Calculated properties

Crystal, Symmetry, Case, Functional, Remark, Top optical phonon [cm-1], measured
monoclinic LuYTa2O8, P2, -, r²SCAN, without LO-TO splitting, 818, -
tetragonal CdO, I4/m, -, HSE06, without LO-TO splitting, 561, "CdO (rocksalt, Fm-3m): highest zone-centre phonon = 262 cm⁻¹ (infrared measurements)"
cubic TiCr2, Fd-3m, -1.5% (001) biaxial strain, HSE06, without LO-TO splitting, 421, -
rhombohedral Mg2Cd3SeTe4, R3m, -, PET-MAD-S 1.6 (machine-learned potential), without LO-TO splitting, 306, -